Cr2O4Zn (I41/amd, no. 141) (+2.25% isotropic strain within the (001) plane) was studied in PBEsol, where its atomic volume equals 10.3 Å³ per atom. In experiments on unstrained Cr2O4Zn (Fd-3m), the volume is 10.32 Å³/atom (298 K, diffraction).